When monoclinic C$_{6}$Cl$_{4}$S$_{4}$ (P2$_{1}$/c) (+1.2% [001] uniaxial strain) is calculated with rVV10, the V/N is 19.6 Å³/atom.
We ran DFT-r2SCAN on tetragonal ScTa$_{2}$In$_{4}$ (I4/mmm) and found that its V/N is 21.1 Å³/atom.
We ran MACE-MPA-0 (machine-learned potential) on CuNi5Zn2 (I4/mmm) and found that its V/N is 11.6 Å³/atom.
We ran MACE-MPA-0 (machine-learned potential) on trigonal CaCdZn$_{2}$O$_{4}$ (P3m1) and found that its V/N is 14.9 Å³/atom.
When orthorhombic Sn$_{2}$Si$_{4}$C$_{5}$Ge (Pmm2) is calculated with DFT-r2SCAN, the V/N is 13.5 Å³/atom.
When triclinic C$_{3}$H$_{5}$NTe$_{2}$ (P-1) (at p = 2 GPa) is calculated with r2SCAN+D3(BJ), the V/N is 13.1 Å³/atom.
When TaRh2Al5 (I4/mmm) (at 6 GPa) is calculated with optB86b-vdW, the V/N is 14.3 Å³/atom.
We ran DFT-HSE06 on rhombohedral Cs$_{3}$SbF$_{6}$ (R3) and found that its V/N is 24.3 Å³/atom.
When tetragonal EuAu$_{3}$Ga (I4mm) is calculated with MACE-MPA-0 (machine-learned potential) (remark: doubtful: it relaxed to a cell whose proportions differ from the given one's by over 8%), the V/N is 22.3 Å³/atom.
We ran optB88-vdW on monoclinic Ba$_{4}$PbSeI$_{2}$ (P2/m) and found that its V/N is 44.0 Å³/atom.
When CoCN2 (P63/mmc) is calculated with DFT-PBEsol, the V/N is 8.6 Å³/atom.
We ran PET-OMat-S (machine-learned potential) on L21 MnCo$_{2}$Sn (+1% [110] uniaxial strain) and found that its V/N is 13.5 Å³/atom. Measurements on unstrained MnCo2Sn (Fm-3m) find a volume of 13.57 Å³/atom (diffraction).